Crystal, Space group, System, Theory, Remark, Result, experimental value
Ti3WIn2, No. 123, -, DFT-PBEsol, -, "lowest zone-center optical phonon frequency (negative if imaginary) 90.61 cm⁻¹; ρab (phonon-limited, 300 K) 58.70 uOhm cm; electron-phonon interaction constant lambda 0.334; conduction-electron mean free path at 300 K 3.931 nm", -
β-molybdenum digermanide, -, "-3.6% uniaxial strain along [100], other dimensions held", MS-PBEl, -, calculated band gap Eg 0.00 eV, "unstrained MoGe2 (phase not stated): band gap 0 eV (metallic, no gap)"
HfSn3S3Se5, No. 156, +1% uniaxial strain along [11-20], HSEsol, -, calculated smallest valence-to-conduction band gap at the same k-point 1.482 eV, -
CsBiF4, No. 123, -, SevenNet-l3i5 (machine-learned potential), -, lowest zone-center optical phonon frequency (negative if imaginary) -68.60 cm⁻¹, -
BaNb2O6 (barium metaniobate), No. 55, -, mTASK, doubtful, mh* (harmonic average over directions) 1.879 m_0, -
Au2CdSiTe4, No. 121, -, DFT-PBEsol, -, lowest zone-center optical phonon frequency (negative if imaginary) 17.13 cm⁻¹, -
ScAuGe, No. 216, -0.8% uniaxial strain along [111], DFT-PBEsol, -, volume 19.7 Å³/atom, unstrained ScAuGe (P63mc): volume 18.34 Å³/atom (diffraction)
BiTeF, No. 166, -, PET-MAD-S 1.6 (machine-learned potential), -, Voigt–Reuss–Hill shear modulus 16.81 GPa; polycrystalline Young's modulus (Hill) 45.77 GPa; c11 84.30 GPa; c12 46.42 GPa; c13 29.96 GPa; c33 115.7 GPa, -
GaAl4Sb3As2, R3m, -, DFT (r2SCAN), -, crystallographic density Dx 4.295 g/cc; mean nearest-neighbour (NN) spacing 2.553 Å; lattice parameter a 4.231 Å; c-axis lattice parameter 51.84 Å; mean bond length between the Sb site and its 4 nearest neighbours 2.635 Å, -
WMoSiN, No. 25, -, r²SCAN+D3(BJ)-ATM, -, "DOS within ~0.2 eV of EF 0.375 states/eV per atom; avg. Fermi velocity vF 3.984 10⁵ m/s; unscreened plasma energy averaged over polarisation directions 4.065 eV; product of resistivity and electron mean free path, averaged over directions 15.49 10⁻¹⁶ Ω m²", -
Cs2POF5, I4mm, -, DFT-PBEsol, -, ε(0) 5.8, -
Hf6NiGe2, No. 189, +0.5% uniaxial strain along [0001], DFT (r2SCAN), -, average strain perpendicular to the loading direction -0.176 %, -
W2Ta2Si7Ge, No. 107, -, DFT-PBEsol, -, c33 479.0 GPa; c44 205.9 GPa; Hill-averaged Poisson ratio 0.172; aggregate compressional wave velocity VP 6.680 km/s; transverse acoustic velocity vT in polycrystalline form 4.202 km/s; Debye temperature from elastic wave velocities 571.0 K, -
CNH6F, No. 160, -, r²SCAN+D3(BJ), -, lowest zone-center optical phonon frequency (negative if imaginary) 117.7 cm⁻¹, -
BaAg2GaSn, No. 44, -, PET-OMat-S (machine-learned potential), without LO-TO splitting, top zone-centre optical mode 160 cm⁻¹, -
Cs2PbSe2O8, R-3m, -, G0W0+BSE, -, electron–hole binding energy of the lowest direct excitonic state 1.555 eV; energy of the first bright exciton 4.960 eV; n(589 nm) with excitonic effects 1.848, -
Hg5Se2Te3, No. 160, +0.75% uniaxial strain along [1-100], DFT (LDA), -, E_strained − E_unstrained 0.179 meV/atom; uniaxial stress (tension positive) 0.267 GPa, -
Sr2AlAsO6, No. 225, +2% uniaxial strain along [111], DFT (r2SCAN), doubtful: two programs disagree under PBEsol, calculated smallest valence-to-conduction band gap at the same k-point 2.024 eV, -
La7GaO12, No. 1, -, DFT-PBEsol, -, ε(0) 26.4, -
Hf2N2Se, Immm, -, hybrid DFT (HSE06), -, calculated band gap Eg 2.95 eV, -
BeZnTeSe, No. 26, -, DFT-PBEsol, -, mean electronic dielectric constant ε∞ 7.519; polarization-averaged long-wavelength refractive index 2.742, -
AuAlS2, No. 13, -, sX-LDA, -, calculated band gap Eg 1.49 eV, -
Ga7P2Bi4Sb, No. 160, -, MACE-MPA-0 (machine-learned potential), without LO-TO splitting, top zone-centre optical mode 341 cm⁻¹, -
AgAu2TeSe3I, Cm, +1.5% uniaxial strain along [001], PET-OMAD-S (machine-learned potential), -, volume 27.2 Å³/atom, -